Calculated properties

At the HSE12 level, Hf2ZrS4Se2 (P3m1) shows a theoretical lowest direct band-gap energy E_dir of 2.340 eV.

According to mTASK, Mg5AsP7 (Cm) has a theoretical lowest direct band-gap energy E_dir of 1.736 eV.

In the lab, unstrained I (Cmce) shows a band gap of 1.25 eV (bulk crystalline iodine). According to rVV10, I (P2/c) (+2% biaxial strain in the (001) plane) has a theoretical lowest direct band-gap energy E_dir of 0.998 eV.

According to MS1, gold monosulfide (C2/m) (-2.25% biaxial strain in the (100) plane, other dimensions held) has a theoretical lowest direct band-gap energy E_dir of 1.616 eV.

According to DFT (LDA), LuSnSbO6 (P312) has a theoretical lowest direct band-gap energy E_dir of 2.900 eV.

At the DFT-HSE06 level, TaRuAs (F-43m) (+3% biaxial strain in the (111) plane, other dimensions held) shows a theoretical lowest direct band-gap energy E_dir of 1.093 eV.

At the B3PW91 level, GaBNAs (P-6m2) (-1% biaxial strain in the (0001) plane) shows a theoretical lowest direct band-gap energy E_dir of 1.058 eV.

According to M05, L-Mg2NF has a theoretical lowest direct band-gap energy E_dir of 4.737 eV.

At the DFT-HSE06 level, magnesium metaphosphate (P-31m) shows a theoretical lowest direct band-gap energy E_dir of 8.747 eV.

At the DFT (LDA) level, ordered Ga0.75Al0.25P0.25As0.75 (R3m) (+1.2% biaxial strain in the (11-20) plane) (remark: doubtful: the result may owe much to the strain of another method's geometry) shows a theoretical lowest direct band-gap energy E_dir of 0.508 eV.

According to DFT-HSE06, lithium thiophosphate (I-42m) has a theoretical lowest direct band-gap energy E_dir of 4.031 eV.

At the HISS level, ordered In0.75Ga0.25As0.75Sb0.25 (R3m) shows a theoretical lowest direct band-gap energy E_dir of 0.737 eV and a directionally averaged hole effective mass (harmonic mean) of 0.111 m₀.

According to DFT-PBEsol, KGeNO (Pmmn) has a theoretical lowest direct band-gap energy E_dir of 1.543 eV.

According to DFT-HSE06, BaMgSbF (P4/nmm) has a theoretical lowest direct band-gap energy E_dir of 1.774 eV.

In the lab, Y2O3 (Ia-3) at ambient pressure shows a band gap of 5.6 eV (approximate value). According to DD-r2SCANH, Y2O3 (Pbcn) (at 15 GPa) has a theoretical lowest direct band-gap energy E_dir of 7.233 eV.

As measured, Cd0.25Zn0.75S (alloy, P63mc) has a band gap of 3.2 eV (film, optical absorption). At the r2SCAN+D3(BJ)-ATM level, ordered Cd0.25Zn0.75S (R3m) (at 1.5 GPa) shows a theoretical lowest direct band-gap energy E_dir of 2.139 eV.